crystal	symmetry	functional	shear modulus [GPa]	Young's modulus [GPa]	measured
Fe3AlO6	Ia-3	r²SCAN+U	98	254	-
Ba2NiCoN2	C2/m	r²SCAN	22	58	-
double perovskite Ba2InNbO6	-	r²SCAN	87	221	-
Ba3BiAs	Cmcm	r²SCAN+rVV10	12	31	-
MnCr2VTe6	R-3	r²SCAN	23	58	-
Ca2LaYMg2Ta2O12	P1	r²SCAN	84	214	-
CrGe2	Pnma	r²SCAN	77	174	-
tetragonal MnCuAs	P4/nmm	r²SCAN	36	94	-
Cu8Cr4Ge7O24	P2/m	r²SCAN+U	64	172	-
Fe9Al13Ge2	P2/m	r²SCAN	107	249	-
AlB2-type TiB2	P6/mmm	r²SCAN	266.5	596	shear modulus = 230 GPa (300 K), Young's modulus = 583.5 GPa (single crystal, 300 K, rectangular parallelepiped resonance)
Bi2O3	P32	r²SCAN	12	31	Bi2O3 (β (tetragonal)): Young's modulus = 90 GPa (490 nm film on fused quartz, (021) oriented, nanoindentation)
KCrSe2	R-3m	r²SCAN+rVV10	33	82	-
KAuTe	Pmma	r²SCAN+rVV10	10.6	27.1	-
Fe4O5	Cmcm	r²SCAN+U	65	176	-
alpha-Cu3(AsO4)2	P2_1/c	r²SCAN+U	50	128	-